DFT results

We ran HSE06 on CdGa4Sb4Te (R3m) and found that its computed band-gap energy is 0.67 eV. Experiment gives CdGa4Sb4Te (alloy, F-43m) a band gap of 0.8 eV (300 K, handbook value). When MgAuO2 (C2/m) is calculated with r2SCAN, the enthalpy of formation is -1.29 eV per atom. We ran WC on α-Li2O (-3% biaxial strain parallel to (110)) and found that its computed band-gap energy is 4.90 eV. Experimentally, unstrained Li2O (Fm-3m) has a band gap of 8.0 eV (single crystal). When AlB2-type MnB2 is calculated with PBEsol, the enthalpy of formation is -0.35 eV per atom. In experiments on it, the formation enthalpy is -94.14 kJ/mol, or -0.3252 eV/atom (298 K). When CdAg2GeS3Se (Cm, monoclinic) is calculated with PBEsol, the lowest zone-centre optic mode frequency (negative when imaginary) is 31.19 cm^-1. We ran LDA on GaRh2Mg (Fm-3m, cubic) and found that its average DOS within approximately ±0.2 eV of the Fermi level is 0.296 states/eV per atom and its mean Fermi velocity ⟨vF⟩ is 7.638 10⁵ m/s. We ran PET-OMat-S (machine-learned potential) on Ge5Si (P3m1, trigonal) (uniaxial [0001] strain of +1.6%) and found that its strain-induced change in total energy is 2.320 meV/atom and its σ (uniaxial, tension positive) is 2.001 GPa. When Nb3WSi3Ge (Pm, monoclinic) is calculated with PET-OMat-S (machine-learned potential), the mean atomic volume is 16.3 Å³/atom. When ZnCsSb (P63/mmc, hexagonal) is calculated with PBEsol, the K0 is 27 GPa. When Zn4Mo (Im-3m, cubic) is calculated with HSE06 (remark: doubtful), the mean atomic volume is 22.5 Å³/atom. We ran HSE06 on AuCuO2 (R-3m, rhombohedral) and found that its computed band-gap energy is 0.00 eV. We ran HSE06 on Ca2Mg2SnGe (Imma) and found that its Voigt–Reuss–Hill shear modulus is 33.70 GPa, its Young's modulus E in the Hill approximation is 80.78 GPa, its frequency of the highest optical mode at Γ in the computed cell is 292.5 cm^-1, its alloy formation enthalpy from the P4/nmm parent compounds CaMgSn and CaMgGe is 13.57 meV/atom, its Voigt-Reuss-Hill Poisson ratio ν_VRH is 0.199 and its aggregate compressional wave velocity VP is 5.106 km s⁻¹.